First-principles data

Ruddlesden–Popper BaLa2In2O7 by r2SCAN -> E_f -2.82 eV/atom
ZrAgZn in P6_3/mmc, No. 194 by r2SCAN -> average volume per atom 17.6 Å^3/atom
BiSe2 (bismuth diselenide) in R-3m, No. 166, (02-21) facet by r2SCAN+D4 (remark: perhaps lowered by a distortion) -> surface formation energy 0.17 J/m^2
CaCu4Ag in Cmmm, (001) surface by r2SCAN -> surface formation energy 1.27 J/m^2
Cd2Sn2SbP3 in C2, No. 5, (001) facet by r2SCAN+rVV10 -> ionization potential (IP) 4.75 eV
AlTaO4 (aluminium tantalate) in C2/m, No. 12, Fe interstitial (Fe_{i}) by r2SCAN -> E_bind (single Fe interstitial) -3.46 eV, relaxation volume Ω_rel of an interstitial iron atom 4.8 Å^3, difference in total cell magnetic moment (with minus without one interstitial Fe atom) 2 μB
Nb6InAl in Pm-3, No. 200, (210) facet by r2SCAN -> WF 3.99 eV
Mg2IrO4 in C222_1, No. 20, neutral vacant O site (Va_{O}) by r2SCAN -> change in net magnetic moment per vacancy 0.00 μB
NaScP2S6 in P-31c by HSE06 -> calculated smallest direct band-gap energy Eg,dir 3.51 eV
Sc5SiSe4 in I4/m, No. 87 by PBEsol -> K0 87 GPa
Cs4Au in Cmmm, No. 65, (010) facet by r2SCAN+rVV10 -> surface formation energy 0.14 J/m^2
Fe3CrV4O16 in P2/m, No. 10 by r2SCAN+U -> magnetic moment per atom 0.08 Bohr magnetons per atom
RhSbSe in P213 by DD-r2SCANH with spin-orbit coupling -> calculated band gap Eg 1.03 eV
BaIn2O4 in P2_1/c, No. 14 by HSE06 -> calculated smallest direct band-gap energy Eg,dir 2.71 eV [experiment: band gap = 2.8 eV (monoclinic, powder, diffuse reflectance)]
In7AlP8 in F-43m, interstitial Cl by r2SCAN+rVV10 (remark: may include the filling of a band) -> E_bind (single Cl interstitial) -1.94 eV
CaNiSi2O6 in C2/c, No. 15 by HSE06 -> calculated band gap Eg 5.95 eV
HgCd2Te2Se in Cmc2_1, No. 36 by NEVPT2 -> Co(II) ⁴T1(F) d–d band energy 0.609 eV, E(⁴T_1(P)) of Co²⁺ 2.22 eV
SrPd3In2 in P6/mmm by r2SCAN -> shear modulus G 45 GPa, elastic modulus (E) 117 GPa
NbCuGa in Amm2, No. 38, (113) facet by r2SCAN -> surface formation energy 2.09 J/m^2
Ba7Cu24ScO32 in Cm, No. 8 by r2SCAN+U (remark: the magnetic order is undecided) -> magnetic moment per atom 0.13 Bohr magnetons per atom
Zr3TiO8 in P-1, No. 2 by HSE06 -> E_f -3.47 eV/atom
Gd2Ni2In in Cmmm by r2SCAN -> magnetic moment per atom 0.00 Bohr magnetons per atom
Sr2FeO4 in I4/mmm, No. 139 by r2SCAN -> elongation of the Wulff shape 1, equilibrium crystal shape (ECS) flatness 1.26, surface area fraction of the dominant form on the equilibrium crystal shape 55 %, average surface energy γ_avg of the Wulff particle 0.77 J/m^2, nanoparticle formation energy (size 5 nm) -2.436 eV/atom, sphericity of the Wulff shape 0.82
Nb36MnSi23 in Pmm2, No. 25 by PBEsol -> average volume per atom 15.6 Å^3/atom